DFT results

Task: estimate the HSE06@PBE result for the (11-20) surface of ordered In0.5Al0.5P0.5As0.5 [R3m, rhombohedral] (8.2-Å-thick slab).
Answer: ionization potential 5.66 eV

Q: What does HSE06@PBE give for the (010) surface of SnSi5 [Imm2] (17.8 Å film, hydrogen-capped)?
A: The ionization potential is 4.54 eV.

Task: estimate the HSE06 hybrid DFT result for the (110) surface of B1 lead monosulfide (10.6-Å-thick slab).
Answer: ionization potential 4.63 eV
In experiments on PbS (Fm-3m), the ionisation energy is 5 eV (photoemission threshold).

Task: estimate the HSE06@PBE result for a film with its surfaces parallel to the (10-10) planes of MgTe (magnesium telluride) (thickness t ≈ 12 Å).
Answer: ionization potential 6.31 eV

Q: What does r2SCAN meta-GGA give for the (10-10) surface of 4H-Ge [P63/mmc] (3.5 Å film, hydrogen-capped)?
A: The ionization potential is 4.99 eV.

Q: What does DFT (PBEsol) give for neutral S on the Te site (next to 3 Sb) in a sheet of GeSb2S2Te2 (simulation box of 28 atoms) (remark: doubtful)?
A: The ionization potential is 5.18 eV.

Q: What does HSE06 hybrid DFT give for the (11-20) surface of ordered In0.5Al0.5P [R3m, rhombohedral] (9.9-Å-thick slab)?
A: The ionization potential is 5.86 eV.

Task: estimate the PBE+D3(BJ) result for a freestanding sheet of ordered In0.5Ga0.5Se [R3m, rhombohedral] (layer count 3) (remark: doubtful).
Answer: ionization potential 5.12 eV

Task: estimate the DFT (PBEsol) result for the (001) surface of SnGe3 [C2/m] (14.3 Å film, hydrogen-capped).
Answer: ionization potential 4.38 eV

Q: What does DFT-LDA give for neutral Se on the Te site in a sheet of Sb2Se2Te (simulation box of 35 atoms) (remark: doubtful)?
A: The ionization potential is 5.18 eV.

Task: estimate the r²SCAN+D4 result for a freestanding sheet of Bi3SbS2TeSe3 [Cm, monoclinic] (layer count 2) (remark: doubtful).
Answer: ionization potential 6.05 eV

Task: estimate the RPBE result for the (10-10) surface of TlBiTe2 (thallium bismuth ditelluride) [R-3m, rhombohedral] (7.9-Å-thick slab).
Answer: ionization potential 4.25 eV

Q: What does rev-vdW-DF2 give for a sheet of Bi2Te3 [R-3m] (1 layer)?
A: The ionization potential is 5.54 eV.
In experiments on Bi2Te3 (R-3m), the ionisation energy is 5.3 eV (photoemission threshold).

Q: What does DFT (PBEsol) give for the (001) surface of θ-aluminum(III) oxide [C2/m, monoclinic] (10.9-Å-thick slab)?
A: The ionization potential is 6.63 eV.

Q: What does DFT (PBE) give for the (100) surface of ordered Sn0.5Si0.5O2 [Pmn21, orthorhombic] (7.5-Å-thick slab) (remark: doubtful: the cell's symmetry or starting geometry may have kept it from a lower structure)?
A: The ionization potential is 6.48 eV.

Q: What does DFT (PBE) give for a freestanding sheet of ordered Sn0.5Ge0.5CrTe3 (remark: doubtful)?
A: The ionization potential is 5.02 eV.

Task: estimate the DFT (PBEsol) result for the (11-20) surface of ordered Cd0.5Hg0.5Te [P3m1, trigonal] (9.2-Å-thick slab).
Answer: ionization potential 5.22 eV

Q: What does HSE06 hybrid DFT give for the (001) surface of CdAs [Pbca, orthorhombic] (8.0-Å-thick slab)?
A: The ionization potential is 5.03 eV.

Task: estimate the DFT (PBEsol) result for a freestanding sheet of BN (boron nitride) [P-6m2, hexagonal] (layer count 4) (remark: doubtful).
Answer: ionization potential 5.94 eV

Q: What does HSE06@PBE give for the (11-20) surface of CsBrF6 (cesium hexafluorobromate(V)) [R-3, rhombohedral] (8.0-Å-thick slab)?
A: The ionization potential is 9.23 eV.

Q: What does r2SCAN meta-GGA give for the (110) surface of AlSb [F-43m] (4.4 Å film)?
A: The ionization potential is 5.39 eV.
Experimentally, it has an ionisation energy of 5.22 eV ((110) face).

Task: estimate the DFT-LDA result for the (010) surface of ordered PbS0.2Se0.4Te0.4 [R3m, rhombohedral] (8.8-Å-thick slab).
Answer: ionization potential 4.99 eV

Task: estimate the r2SCAN meta-GGA result for the (001) surface of rock-salt lanthanum monoarsenide [Fm-3m, cubic] (6.1-Å-thick slab).
Answer: ionization potential 3.76 eV

Task: estimate the DFT (PBE) result for a freestanding sheet of Sn3Te2Se4.
Answer: ionization potential 5.09 eV

Task: estimate the PW91 result for the (110) surface of beta-HgS [F-43m] (12.5 Å film).
Answer: ionization potential 5.43 eV
When HgS (phase not stated) is measured, the ionisation energy is 5.9 eV (photoelectric threshold).

Task: estimate the PBE+D3(BJ) result for the (001) surface of NaPF6 (sodium hexafluorophosphate) [Fm-3m, cubic] (7.8-Å-thick slab).
Answer: ionization potential 9.51 eV

Task: estimate the PBE0@PBE result for a film with its surfaces parallel to the (001) planes of SnO2 (tin(IV) oxide) (approx. thickness 8 Å, Hf instead of the outermost Sn).
Answer: ionization potential 6.79 eV

Task: estimate the DFT (PBEsol) result for the (001) surface of B1 lead monoselenide (9.2-Å-thick slab).
Answer: ionization potential 4.46 eV

Q: What does DFT-LDA give for the (11-20) surface of ordered Mg0.5Zn0.5O [P-6m2, hexagonal] (5.2-Å-thick slab)?
A: The ionization potential is 5.25 eV.

Q: What does DFT-LDA give for the (010) surface of In2Al2BP5 [Cm, monoclinic] (3.8-Å-thick slab)?
A: The ionization potential is 5.83 eV.

Q: What does DFT (PBE) give for the (010) surface of Ge2SiN4 [P21/m, monoclinic] (7.6-Å-thick slab)?
A: The ionization potential is 5.86 eV.

Q: What does rev-vdW-DF2 give for a freestanding sheet of GeSb2Se4 [R3m, rhombohedral] (1L) (remark: doubtful)?
A: The ionization potential is 5.04 eV.